[SOGGA] trigonal AlGa7Se5S3 (#156), +2.25% biaxial strain parallel to (0001), zero out-of-plane strain: theoretical electronic band gap = 0.84 eV
[r²SCAN0] delafossite CuLaO2 (#166): theoretical electronic band gap = 4.82 eV
[LDA] KTaO3 (Cmmm): theoretical electronic band gap = 2.12 eV [measured: KTaO3 (Pm-3m): band gap = 3.5 eV (n-type)]
[AM05] hexagonal NiWP (#189), -3.6% uniaxial deformation along [0001]: theoretical electronic band gap = 0.00 eV
[MS1] hexagonal Al3InS4 (#186), +3% biaxial strain parallel to (0001), zero out-of-plane strain: theoretical electronic band gap = 1.83 eV
[LDA] triclinic C10H2F4O2S (#2), at p = 4 GPa: theoretical electronic band gap = 2.60 eV
[rev-vdW-DF2] orthorhombic BSF (#38): theoretical electronic band gap = 2.53 eV
[HSE06] tetragonal MgPbSe2 (#123): theoretical electronic band gap = 0.00 eV
[GGA-PBEsol] rhombohedral AlGa6AsSb6 (#160), at p = 1 GPa: theoretical electronic band gap = 0.00 eV
[GGA-PBEsol] cubic magnesium bromide (#225): theoretical electronic band gap = 1.77 eV [measured: MgBr2 (P-3m1): band gap = 8.2 eV]
[DD-r²SCANH] trigonal Sr3Al3Si2VO14 (#150): theoretical electronic band gap = 4.71 eV
[OFR2] orthorhombic iron tetraboride: theoretical electronic band gap = 0.00 eV [measured: band gap = 0 eV (a metal, no gap)]
[HSE06+D3(BJ)] monoclinic NbOBr2I (#5): theoretical electronic band gap = 1.95 eV
[AM05] monoclinic La6As3PSe2 (#12): theoretical electronic band gap = 0.00 eV
[LDA] monoclinic AlGa5P2Sb4 (#5): theoretical electronic band gap = 0.43 eV
[GGA-PBEsol] Sc3Cd2In (P4/mmm), +2.4% biaxial strain in the (100) plane: theoretical electronic band gap = 0.00 eV
[HSE06] ScInB2N4 (P4/mmm): theoretical electronic band gap = 0.00 eV
[GGA-PBEsol] Co2NiAl5 (I4mm), -1.2% uniaxial strain along [100]: theoretical electronic band gap = 0.00 eV
[HSE06] monoclinic Ga7P6Sb (#8): theoretical electronic band gap = 1.57 eV
[GGA-PBEsol] trigonal Zn5CaSe2Te4 (#156): theoretical electronic band gap = 0.67 eV
[vdW-DF2] Sr4AuAg3 (Pmm2), on the lattice of Sr4AuZn3: theoretical electronic band gap = 0.00 eV
[HSE06] rhombohedral AuPtRh2Mg4 (#166): theoretical electronic band gap = 0.00 eV
[GGA-PBEsol] Au7In2Ga2 (C2/m): theoretical electronic band gap = 0.00 eV
[HISS+SOC] hexagonal Lu2AsTe (#187): theoretical electronic band gap = 0.00 eV
[r²SCAN+rVV10] monoclinic AlScY6N8 (#10): theoretical electronic band gap = 0.57 eV
[GW (G0W0@r²SCAN)] seifertite (SiO2) (Pbcn): theoretical electronic band gap = 9.09 eV [measured: SiO2 (quartz, P3121): band gap = 9.0 eV (approximate)]
[TPSS] orthorhombic Ti2LaKO6 (#38): theoretical electronic band gap = 1.89 eV
[HSE06] ZrCo2Al (P4/mmm), P4/mmm order with 67% unlike pairs: theoretical electronic band gap = 0.00 eV
[HSEsol] monoclinic Ag3Sc3Te2Se4 (#12), shear strain of +3.38% between the [001] and [010] directions: theoretical electronic band gap = 1.16 eV
[r²SCAN] Ti2VNi3 (R-3m), on the lattice of Zr2VNi3: theoretical electronic band gap = 0.00 eV
[GW (G0W0@r²SCAN)] Sn2SeTe, sheet: theoretical electronic band gap = 1.05 eV
[PBE0] RbPbBi (P63mc), +2% biaxial strain in the (11-20) plane: theoretical electronic band gap = 0.95 eV